Crystal	Space group	System	Method	Remark	Result	expt.
NbTiN2 (niobium titanium nitride)	No. 160	-	DFT (r2SCAN)	-	density of states within about 0.2 eV of the Fermi level 0.532 states/eV per atom; mean Fermi velocity 4.233 10⁵ m/s	-
Ir-Cu-Al compound IrCuAl	No. 216	-	rev-vdW-DF2	-	density of states within about 0.2 eV of the Fermi level 0.480 states/eV per atom; mean Fermi velocity 4.706 10⁵ m/s	-
YRu2Si2 (yttrium ruthenium silicide)	No. 139	-	DFT (LDA)	-	calculated band gap 0.00 eV	-
Hf2TiN3 (hafnium titanium nitride)	No. 164	-	vdW-DF-cx	-	formation energy -1.98 eV per atom	-
TaVGe (tantalum vanadium germanide)	No. 156	-	DFT (PBEsol)	-	formation energy 0.08 eV per atom	-
C15 HfZn2	No. 227	-	DFT (PBEsol)	-	electron-phonon coupling constant λ 0.772; electrons' mean free path at 300 K 1.850 nm	-
tetragonal barium peroxide	-	[110], [001] shear strain component = +1.5%	DFT (PBEsol)	-	lowest optical phonon at the zone centre (negative if imaginary) 163.4 cm⁻¹	-
W-Nb-Mo compound WNbMo2	No. 225	-	DFT (PBEsol)	doubtful	phonon-limited resistivity at 300 K 4.8 μΩ cm	-
AlSb	F-43m	-	DFT (PBEsol)	-	calculated smallest direct gap 1.465 eV	smallest direct gap = 2.27 eV (300 K)
Ta-Ir-Al compound TaIr2Al	No. 123	-	DFT (r2SCAN)	-	lowest optical phonon at the zone centre (negative if imaginary) 104.4 cm⁻¹; resistivity from phonons at 300 K (along c) 8.049 μΩ cm; electron-phonon coupling constant λ 0.711; electrons' mean free path at 300 K 18.38 nm	-
zinc germanium nitride	No. 166	-2.4% equibiaxial strain in (0001)	WC	-	calculated band gap 0.98 eV	unstrained ZnGeN2 (Pna21): band gap = 3.3 eV (approximate value)
Lu-Hg-Sn compound LuHgSn	No. 216	-	PET-OMAD-S (machine-learned potential)	-	lowest optical phonon at the zone centre (negative if imaginary) 107.0 cm⁻¹	-
Cr3Si-type Nb3Rh	-	-	DFT (PBE)	-	volume 17.2 Å³ per atom	volume = 16.73 Å³/atom (diffraction)
epsilon-hafnium dihydride	-	+0.8% equibiaxial strain in (001)	DFT (PBEsol)	-	density of states within about 0.2 eV of the Fermi level 0.156 states/eV per atom; mean Fermi velocity 5.306 10⁵ m/s; Drude plasma energy (mean over directions) 4.062 eV; Drude plasma energy (in the basal plane) 4.028 eV; Drude plasma energy (along c) 4.129 eV; resistivity times mean free path, ρλ (mean over directions) 19.14 10⁻¹⁶ Ω m²	-
KScTe2 (potassium scandium telluride)	No. 166	-	DFT (PBEsol)	-	lowest optical phonon at the zone centre (negative if imaginary) 92.75 cm⁻¹	-
AlB2-type tantalum diboride	-	-	DFT (PBEsol)	-	volume 9.0 Å³ per atom	volume = 8.98 Å³/atom (diffraction)
cubic rubidium selenide	-	-	DFT (r2SCAN)	-	shear modulus (Hill average) 6.71 GPa; Young's modulus (Hill average) 17.55 GPa; elastic constant C11 25.63 GPa; elastic constant C12 10.07 GPa; elastic constant C44 6.07 GPa	-
3C-silicon carbide	No. 216	+2% [001] uniaxial strain	GFN1-xTB (tight binding)	-	energy relative to the unstrained cell 3.452 meV/atom; uniaxial stress, positive in tension 4.958 GPa	-
RhMg	Pm-3m	on the lattice of RhAl	DFT (PBE)	doubtful	density of states within about 0.2 eV of the Fermi level 0.566 states/eV per atom; mean Fermi velocity 6.417 10⁵ m/s	-
K2SrC2O6	No. 166	-	MACE-MPA-0 (machine-learned potential)	-	bulk modulus 40 GPa	-
cadmium telluride	-	(001) plane strained biaxially by +2%, remaining dimensions unchanged	DFT (PBEsol)	-	lowest optical phonon at the zone centre (negative if imaginary) 131.0 cm⁻¹	-
cubic boron nitride	-	(111) plane strained biaxially by +1%, remaining dimensions unchanged	non-SCC DFTB (tight binding)	-	hole mass (harmonic mean over directions) 0.641 m_e; energy relative to the unstrained cell 2.806 meV/atom; mean in-plane stress, positive in tension 6.880 GPa	-
Cr2B	I4/mcm	-	PET-OMAD-S (machine-learned potential)	-	bulk modulus 267 GPa	-
α-KHF2	I4/mcm	at 4 GPa	DFT (LDA)	-	calculated band gap 7.72 eV	-
VAlNAs	P3m1	-	DFT (PBEsol)	without LO-TO splitting	highest zone-center phonon 599 cm⁻¹	-
SrGaGeH	P3m1	+1% biaxial strain in the (0001) plane	HSE06@PBE	-	calculated smallest direct gap 0.936 eV	-
wurtzite beryllium selenide	No. 186	-	LDA (VWN)	-	hole mass (harmonic mean over directions) 0.436 m_e	-
MoTaC2	P-3m1	-	PW91	-	calculated band gap 0.00 eV	-
lithium cyanamide	No. 139	-	PET-OMat-S (machine-learned potential)	-	lowest optical phonon at the zone centre (negative if imaginary) 285.4 cm⁻¹	-
Li8TeO3	No. 221	-	DFT (PBE)	-	volume 12.0 Å³ per atom	-
B2 ScCu	-	using the ScPt cell parameters	DFT (r2SCAN)	doubtful	mean Fermi velocity 5.286 10⁵ m/s	-
epsilon-titanium hydride	-	[001], [110] shear strain component = +3.38%	DFT (r2SCAN)	-	lowest optical phonon at the zone centre (negative if imaginary) 1065 cm⁻¹; electron-phonon coupling constant λ 0.228; electrons' mean free path at 300 K 8.732 nm	-